Simulation summary

Calculations on VAlO2Se2 (P-6m2) with LDA (remark: doubtful) yield a density of electronic states g(E) within roughly 0.2 eV on either side of the Fermi level of 0.573 states/eV per atom and an electron spin polarization in an energy window around EF of -20.16 %.
Calculations on Ba2FeNbO6 (P4/mmm) (+1.5% biaxial strain in the (001) plane) with PBEsol (remark: not the ground state) yield a strain along the (001) plane normal of -1.385 %.
Calculations on 1T'-MoTe2 (uniaxial strain ∥ [010]: +1%) with r2SCAN+D3(BJ) yield a density of electronic states g(E) within roughly 0.4 eV on either side of the Fermi level of 0.312 states/eV per atom, a strain energy per atom of 0.712 meV per atom and a uniaxial stress (tension positive) of 0.919 GPa.
Calculations on CoTi2 (Fm-3m) with PBE yield a density of electronic states g(E) within roughly 0.2 eV on either side of the Fermi level of 1.008 states/eV per atom.
With PBE, we obtain for Ta2V3Si3C (P63/mcm) an average volume per atom of 14 Å^3/atom.
Calculations on Ni4CoSi10 (R-3m) (uniaxial strain ∥ [0001]: -2.25%) with PBEsol yield an average volume per atom of 13 Å^3/atom.
With r2SCAN+D3(BJ), we obtain for AlCl3 (C2/m) (uniaxial strain ∥ [010]: +1%) a calculated Eg of 5.8 eV.
Calculations on Co2Si (Fm-3m) with LDA yield a net spin moment of 0.1 μB/atom.
In the lab, unstrained NiNaO2 (monoclinic Jahn-Teller distorted layered structure, C2/m) shows an ordered moment of 1 μB (powder, for Ni, neutron diffraction). Calculations on monoclinic NiNaO2 ((001)-plane biaxial strain: -2.4%) with LDA yield a density of electronic states g(E) within roughly 0.2 eV on either side of the Fermi level of 0.316 states/eV per atom, a mean Fermi speed of 1.421 10⁵ m/s, an electron spin polarization in an energy window around EF of 78.99 % and a maximum local spin moment of 0.694 μB.
Calculations on InSc2Y3N6 (P3m1) with PET-OMat-S (machine-learned potential) (remark: without LO-TO splitting) yield an ω_max(Γ) of 577 cm^-1.
With PBEsol+U, we obtain for HfSiO4 (I41md) a directionally averaged hole effective mass (harmonic mean) of 1.758 mₑ.
With WC, we obtain for FeAg (P4/mmm) a net spin moment of 1.4 μB/atom.
Calculations on AlGa2As3 (I-4m2) (uniaxial strain ∥ [110]: +2%) with PBE yield a mean strain normal to the load axis of -0.590 %.
With MACE-MPA-0 (machine-learned potential), we obtain for PdFe3N (Pm-3m) ((001)-plane biaxial strain: -1.2%) a strain energy per atom of 2.640 meV per atom and an average of the two in-plane principal stresses (tension taken as positive) of -3.202 GPa.
Calculations on TiZrHf2N4 (R3m) (uniaxial strain ∥ [11-20]: +1.5%) with SevenNet-0 (machine-learned potential) yield a strain energy per atom of 1.786 meV per atom and a uniaxial stress (tension positive) of 3.431 GPa.
With PBEsol, we obtain for SnCaS2 (R-3m) a directionally averaged hole effective mass (harmonic mean) of 0.292 mₑ.
With r2SCAN, we obtain for VTi2ZrSi4 (Pmm2) a density of electronic states g(E) within roughly 0.2 eV on either side of the Fermi level of 0.498 states/eV per atom.
Calculations on SnSi5C2Ge4 (Cm) with GFN1-xTB (tight binding) yield a B0 of 92 GPa.
Calculations on rhombohedral Al4C3 (R-3m) ((0001)-plane biaxial strain: +3%) with PBEsol yield a directionally averaged hole effective mass (harmonic mean) of 0.662 mₑ.
Calculations on PbSiO4 (I-4) with GW (G0W0 from PBE) yield a calculated smallest direct gap of 4.008 eV.
Experimentally, GaS (P63/mmc) has a band gap of 2.5 eV. With HSE06@PBE, we obtain for β-GaS (P63/mmc) a calculated Eg of 2.2 eV.
Calculations on GeSi2C2Sn (Imm2) (P = 3 GPa) with r2SCAN yield a density of electronic states g(E) within roughly 0.2 eV on either side of the Fermi level of 0.236 states/eV per atom.
With PET-MAD-S 1.6+D3(BJ) (machine-learned potential), we obtain for wurtzite ZnO (P63mc) a lowest ω_opt(Γ) (< 0 if imaginary) of 90.08 cm^-1.
Calculations on InSn (P63/mmc) with PBE yield an average volume per atom of 30 Å^3/atom.
With PBEsol, we obtain for GaInNa2 (F-43m) a heat of formation of -0.1 eV/atom.
Experiment gives unstrained SbI3 (R-3) a band gap of 2.2 eV. Calculations on rhombohedral SbI3 (R-3) (+2% biaxial strain in the (0001) plane) with HSE06@PBE yield a calculated smallest direct gap of 2.534 eV.
Calculations on FeMo4S8 (F-43m) (using the V4FeS8 cell parameters) with r2SCAN yield a density of electronic states g(E) within roughly 0.4 eV on either side of the Fermi level of 0.470 states/eV per atom, an electron spin polarization in an energy window around EF of 6.82 % and a maximum local spin moment of 3.452 μB.
With Stillinger-Weber (force field), we obtain for Zn2STe (P3m1) an average volume per atom of 24 Å^3/atom.
With HSE06@PBE, we obtain for BiSbSTe2 (Cm) a calculated Eg of 0.6 eV.
Calculations on Mn4ZrHf (P63mc) (moments aligned ferromagnetically) with r2SCAN+rVV10 yield a density of electronic states g(E) within roughly 0.4 eV on either side of the Fermi level of 0.830 states/eV per atom, an electron spin polarization in an energy window around EF of 22.69 % and a maximum local spin moment of 2.178 μB.
With r2SCAN, we obtain for HgCd3Te4 (P3m1) (remark: without LO-TO splitting) an ω_max(Γ) of 154 cm^-1.
With LDA, we obtain for Ga2NP (R3m) (P = 12 GPa) a calculated Eg of 0.0 eV.